{"formula": "1T-NbS₂", "case": "neutral interstitial sulfur, +1% biaxial (0001) strain, 27-atom supercell, Nb-rich conditions", "xc": "r2SCAN+rVV10", "remark": "doubtful: it includes the strain energy of another functional's geometry", "formation energy [eV]": 4.6}
{"formula": "Mo₃PtSSe₄Te₃", "sg": "Pm", "xc": "rev-vdW-DF2", "density [g/cm³]": 7.449, "mean distance to the nearest neighbour [Å]": 2.545, "lattice constant a [Å]": 5.827, "lattice constant b [Å]": 3.452, "lattice constant c [Å]": 13.63, "β of the conventional cell [°]": 99.28}
{"formula": "Sn₄S₅Se₃", "sg": "Pm", "case": "sheet, 2L", "xc": "PBE+D3(BJ)", "remark": "doubtful", "electron affinity [eV]": 5.2}
{"formula": "Mg4Cu3AuSn4", "sg": "P-43m", "xc": "PBE", "formation energy [eV per atom]": -0.2}
{"formula": "SiGe₅C₂", "sg": "P4̄2m", "xc": "PET-OMat-S (machine-learned potential)", "bulk modulus [GPa]": 98}
{"formula": "PdSbTe", "sg": "P2₁3", "case": "(001) surface, thickness t = 10.0 Å", "xc": "optB86b-vdW", "work function [eV]": 4.7}
{"formula": "CdZnSiO₄", "sg": "I2₁2₁2₁", "case": "neutral antisite cadmium on the silicon sublattice, 28-atom simulation cell, with respect to the elemental phases", "xc": "PBEsol", "formation energy [eV]": 10.0}
{"formula": "MgHgSeTe", "sg": "P3m1", "case": "(112̄0) surface, thickness t = 8.9 Å", "xc": "revTPSS", "remark": "doubtful: it includes the strain energy of another functional's geometry", "surface energy [J/m²]": 0.2}
{"formula": "Si₂CGe", "sg": "P3m1", "case": "(112̄0) surface, thickness t = 3.4 Å", "xc": "LDA", "density of states within about 0.2 eV of the Fermi level [states/eV per atom]": 0.111}
{"formula": "Hg2ZnTe3", "sg": "Imm2", "case": "(010) surface, 6.9 Å film", "xc": "HSEsol", "computed band gap [eV]": 1.6}
{"formula": "YOI", "sg": "P4/nmm", "xc": "r2SCAN+D3(BJ)", "shear modulus (Hill average) [GPa]": 23.72, "Young's modulus (Hill average) [GPa]": 58.28, "elastic constant C11 [GPa]": 137.7, "elastic constant C12 [GPa]": 27.91, "elastic constant C13 [GPa]": 11.67, "elastic constant C33 [GPa]": 29.92}
{"formula": "TiAu2", "sg": "I4/mmm", "case": "V substituting for Ti, 1 in 9", "xc": "r2SCAN", "remark": "doubtful: it includes the strain energy of another functional's geometry", "substitution energy [eV]": 1.0}
{"formula": "manganese telluride (MnTe₂)", "sg": "Pa3̄", "xc": "PBEsol", "volume [Å³ per atom]": 21}
{"formula": "scandium indium aluminum nitride (ScInAl₂N₄)", "sg": "P3m1", "case": "(112̄0) surface, thickness t = 6.6 Å", "xc": "LDA", "remark": "doubtful: it includes the strain energy of another functional's geometry", "surface energy [J/m²]": 1.7}
{"formula": "Hf₂V₂CN₃", "sg": "C2/m", "case": "(010) surface, thickness t = 7.7 Å", "xc": "PBEsol", "mean distance to the nearest neighbour [Å]": 2.005, "distance between the film's outermost nuclei [Å]": 6.209, "shortest distance between two atoms [Å]": 1.877}
{"formula": "ScGeBiTe₄", "sg": "R3m", "xc": "rev-vdW-DF2", "hole mass (harmonic mean over directions) [m_e]": 0.245, "shear modulus (Hill average) [GPa]": 22.77, "Young's modulus (Hill average) [GPa]": 56.50, "elastic constant C11 [GPa]": 73.21, "elastic constant C12 [GPa]": 19.49}
{"formula": "scandium gallium aluminum nitride (Sc₂GaAlN₄)", "sg": "Pm", "xc": "PBE", "density [g/cm³]": 3.963, "mean distance to the nearest neighbour [Å]": 1.974, "lattice constant a [Å]": 5.122, "lattice constant b [Å]": 3.344, "lattice constant c [Å]": 5.936, "β of the conventional cell [°]": 90.19}
{"formula": "gold arsenide (Au₂As₃)", "sg": "C2/m", "xc": "r2SCAN", "mean distance from As to its 3 nearest neighbours [Å]": 2.451}
{"formula": "Ca₂NCl", "sg": "R3̄m", "xc": "HSE06", "computed widest gap near the Fermi level [eV]": 3.464, "computed gap between filled and empty levels [eV]": 3.464}
{"formula": "LuScB₂O₆", "sg": "R3̄", "case": "titanium incorporated on the lutetium sublattice, 1 of 4 replaced", "xc": "PBE", "computed widest gap near the Fermi level [eV]": 2.996, "computed gap between filled and empty levels [eV]": 0.000}
{"formula": "Pb₃SiGe₂C₆", "sg": "P31m", "xc": "PBE", "bulk modulus [GPa]": 122}
{"formula": "palladium nickel germanide (PdNiGe₂)", "sg": "P2₁/m", "case": "(010) surface, thickness t = 5.2 Å", "xc": "PBE", "work function [eV]": 4.3}
{"formula": "InGaSSe", "sg": "R3m", "xc": "MACE-MPA-0+D3(BJ) (machine-learned potential)", "formation energy [eV per atom]": -0.6}
{"formula": "Ba₂OS", "sg": "P3m1", "xc": "revTPSS", "computed smallest direct gap [eV]": 2.896}
{"formula": "ruthenium iridium oxide (RuIr₃O₈)", "sg": "Cmmm", "case": "neutral vacancy on the iridium sublattice (site 2 of 2), supercell of 24 atoms", "xc": "RPBE", "density of states within about 0.4 eV of the Fermi level [states/eV per atom]": 0.548}
{"formula": "B3 ZnO", "case": "gold incorporated on the zinc sublattice, 1 of 16 replaced", "xc": "LDA", "remark": "doubtful: the moment doesn't fit the electron count, so bands are partly filled on this k-mesh", "net spin moment of the cell [μB]": 0.790, "largest spin moment on one atom [μB]": 0.254}
{"formula": "intermetallic LaNi₄Al", "sg": "P6̄m2", "case": "tin incorporated on the aluminum sublattice, 1 of 6 replaced", "xc": "PET-MAD-S 1.6 (machine-learned potential)", "substitution energy [eV]": 0.8}
{"formula": "lanthanum zinc aluminum arsenide (LaZn₂AlAs)", "sg": "P4/nmm", "case": "cadmium incorporated on the zinc sublattice (4-fold site), doped with 25% cadmium", "xc": "PBE", "lattice constant a [Å]": 4.607, "lattice constant c [Å]": 10.13, "mean distance from the doped site to its 4 nearest neighbours [Å]": 2.690, "change in volume per atom [%]": 3.948}
{"formula": "tantalum niobium vanadium oxide (Ta₂NbVO₁₀)", "sg": "Pm", "xc": "PBEsol", "volume [Å³ per atom]": 12}
{"formula": "niobium phosphide (NbP)", "sg": "I4₁md", "case": "(110) surface, thickness t = 5.9 Å", "xc": "WC", "computed band gap [eV]": 0.0, "measured": "bulk NbP (non-centrosymmetric tetragonal, I41md): band gap 0 eV (metallic, no gap)"}
{"formula": "zirconium ruthenium nitride (Zr₄Ru₂N)", "sg": "Fd3̄m", "case": "neutral oxygen interstitial defect, 28-atom simulation cell, with respect to the elemental phases", "xc": "PW91", "remark": "doubtful: it includes the strain energy of another functional's geometry", "formation energy [eV]": -4.7}
{"formula": "Ta₃CN₂", "sg": "Amm2", "case": "(010) surface, thickness t = 13.7 Å", "xc": "PBEsol", "mean distance to the nearest neighbour [Å]": 2.054, "distance between the film's outermost nuclei [Å]": 12.75, "shortest distance between two atoms [Å]": 1.969}